Computed values

Task: estimate the r2SCAN result for Cd2N4WZn [Pc] (+0.75% isotropic strain within the (001) plane).
Answer: mean atomic volume 14.4 Å^3/atom

Q: What does GW (G₀W₀@PBE) give for Al3PAs2 [I-4m2] (+1.2% uniaxial strain along [001])?
A: The calculated electronic band gap is 2.11 eV.

Q: What does PBEsol give for Al4InSb5 [R3m]?
A: The mean atomic volume is 30.3 Å^3/atom.

Task: estimate the PBEsol result for alpha-Si3N4 [P31c] (-1% biaxial strain in the (0001) plane).
Answer: out-of-plane strain normal to (0001) 0.597 %

Task: estimate the LDA result for Al2BaHfO6 [P4/mmm].
Answer: hole effective mass (harmonic mean over directions) 2.071 m_0

Q: What does LDA give for a sheet of PbO?
A: The hole effective mass (harmonic mean over directions) is 1.411 m_0.

Task: estimate the rev-vdW-DF2 result for AsBrGa2 [R3m] (+1% isotropic strain within the (0001) plane) (remark: without LO-TO splitting).
Answer: highest-frequency Γ mode without LO–TO splitting 260 cm^-1

Task: estimate the PBEsol result for half-Heusler LiMgP [F-43m].
Answer: static dielectric constant 11.5

Task: estimate the PBEsol result for Pb2SSe [P4/mmm] (+1.2% isotropic strain within the (001) plane).
Answer: strain energy 3.310 meV atom⁻¹ and mean biaxial stress (tension positive) 1.694 GPa

Q: What does rigid-ion Morse (force field) give for MgO2Zn [R3m]?
A: The total energy minus that of the P3m1 configuration in which 17% of pairs are unlike is -0.248 meV atom⁻¹.

Q: What does PBE give for B3Ir7Mn5 [P2/m]?
A: The formation energy from the elements is -0.25 eV per atom.

Task: estimate the PBEsol result for a two-dimensional structure of Bi2OSe2.
Answer: calculated electronic band gap 0.92 eV

Q: What does PBE give for GeLu3Mn2Pb2 [Cmcm]?
A: The mean atomic volume is 22.4 Å^3/atom.

Task: estimate the LDA result for Fe4HfY [F-43m] (ferromagnetic order).
Answer: magnetization M 0.89 μ_B/atom

Task: estimate the PET-OMat-S (machine-learned potential) result for HfN2Ti [C2].
Answer: formation energy from the elements -1.79 eV per atom

Task: estimate the PBEsol result for LiNbO3 [P21/c] (+2% axial strain in the [010] direction).
Answer: mean atomic volume 12.0 Å^3/atom
In experiments on unstrained LiNbO3 (R3c), the volume is 10.55 Å³/atom (diffraction).

Q: What does mBJ give for pyrophanite (MnO3Ti) (remark: not the ground state)?
A: The calculated electronic band gap is 1.99 eV.

Task: estimate the r2SCAN result for CoPt3Ni2Si3 [P3m1].
Answer: DOS near EF (about ±0.2 eV) 0.410 states/eV per atom

Q: What does rSCAN give for cubic CaO3Zr [Pm-3m] (under an applied pressure of 1.5 GPa)?
A: The calculated min. direct gap is 4.207 eV.

Q: What does PBEsol give for a two-dimensional structure of Hf3S2SeTe3?
A: The mean NN distance is 2.647 angstrom, the height difference Δz between the highest and lowest atoms is 3.673 angstrom, the unit-cell edge length a is 6.509 angstrom, the lattice constant b is 11.28 angstrom and the average nearest-neighbor distance at the 6-coordinate Hf site is 2.720 angstrom.

Task: estimate the r2SCAN result for Hf2O8TiV [Cm] (-1% isotropic strain within the (100) plane).
Answer: unit-cell edge length a 12.58 angstrom, lattice constant b 3.828 angstrom, c-axis lattice parameter 6.656 angstrom, mass per unit volume 6.261 g/cm^3, mean NN distance 1.883 angstrom and shortest V nearest-neighbour distance 1.756 angstrom

Task: estimate the GFN1-xTB (tight binding) result for zinc-blende BP [F-43m].
Answer: isotropic shear modulus μ (Hill approximation) 134.9 GPa, Young's modulus (Voigt–Reuss–Hill average) 317.2 GPa, elastic modulus C11 304.6 GPa, elastic modulus C12 92.12 GPa, elastic modulus C44 158.4 GPa and Poisson's ratio (Voigt–Reuss–Hill average) 0.175
Measurements on it find a shear modulus of 136 GPa, a Young's modulus of 324 GPa, a C11 of 354 GPa (single crystal, picosecond interferometry at room temperature), a C12 of 100 GPa (zincblende, 298 K, Brillouin scattering), a C44 of 160 GPa (zincblende, 298 K, Brillouin scattering) and a Poisson's ratio of 0.19.

Task: estimate the PET-OMat-S (machine-learned potential) result for Ba2Mn2Sb3Bi [Immm].
Answer: lowest Γ-point phonon frequency excluding acoustic modes (imaginary reported as negative) -74.03 cm^-1

Q: What does LDA give for RuIrCo2 [C2/m] (+1.6% uniaxial strain along [010])?
A: The calculated electronic band gap is 0.00 eV.